Calculated properties

Task: estimate the r²SCAN+rVV10 result for monoclinic zinc hydroxide (space group P2$_{1}$/c).
Answer: total magnetic moment per atom 0.00 μB/atom

Q: What does DD-RSH-CAM with spin-orbit coupling give for monoclinic GaAlO$_{3}$ (space group C2/m)?
A: The computed electronic band gap is 6.94 eV.
In experiments on GaAlO3 (alloy, R-3c), the band gap is 6.45 eV (film, XPS energy-loss onset).

Q: What does r²SCAN give for orthorhombic ThMgAg$_{2}$Pb$_{2}$ (space group Pmn2$_{1}$)?
A: The ρ$_{calc}$ is 9.71 g/cm³, the E$_{compound}$ − E$_{competing}$ phases is 120 meV atom⁻¹, the cohesive energy is 3.34 eV/atom and the electronic density of states at the Fermi level N(E$_{F}$) is 0.21 per eV per atom.

Q: What does r²SCAN+rVV10 give for the orthorhombic LiCuO$_{2}$(110) surface (space group Cmme)?
A: The ionization energy is 6.09 eV.

Q: What does r²SCAN give for the tetragonal YThV$_{2}$Si$_{2}$(001) surface (space group P4mm)?
A: The γ$_{surf}$ is 0.82 J m⁻².

Task: estimate the r²SCAN result for K2CuRhCl6 (space group R-3) (temperature: 600, doping: 20).
Answer: electron m*$_{cond}$ at n = 10²⁰ cm⁻³ and 600 K 0.70 m₀, n-type Fermi surface complexity factor N$_{v}$*K* at 10²⁰ cm⁻³ and 600 K 3.1, (S²σ)_max for electron doping along the highest-PF axis (CRTA, τ = 10 fs, T = 600 K) 32.2 μW/(cm K²), hole conductivity effective mass m*$_{c}$ (p = 10²⁰ cm⁻³, T = 600 K) 1.22 m₀, p-type Fermi surface complexity factor N$_{v}$*K* at 10²⁰ cm⁻³ and 600 K 5.4 and (S²σ)_max for hole doping along the highest-PF axis (CRTA, τ = 10 fs, T = 600 K) 55.6 μW/(cm K²)

Q: What does HSE06 give for NbIO6 (space group P312)?
A: The computed min. direct gap is 3.14 eV.

Q: What does HSE06 give for delafossite YCuO$_{2}$ (space group R$\bar{3}$m)?
A: The computed electronic band gap is 3.91 eV.
Experimentally, YCuO2 (phase not stated) has an optical gap of 3.5 eV.

Q: What does r²SCAN+rVV10 give for orthorhombic Na$_{2}$SnSe$_{2}$ (space group Pnma)?
A: The E$_{f}$ is -0.94 eV/atom.

Task: estimate the r²SCAN result for CsPH2 (space group Imm2).
Answer: total magnetic moment per atom 0.00 μB/atom

Task: estimate the r²SCAN+rVV10 result for trigonal Na$_{3}$InCl$_{6}$ (space group P$\bar{3}$1c).
Answer: ρ$_{calc}$ 2.65 g/cm³, E$_{compound}$ − E$_{competing}$ phases -5 meV atom⁻¹ and cohesive energy 3.27 eV/atom

Task: estimate the r²SCAN+rVV10 result for AsClF4 (space group Imm2).
Answer: E$_{f}$ -1.92 eV/atom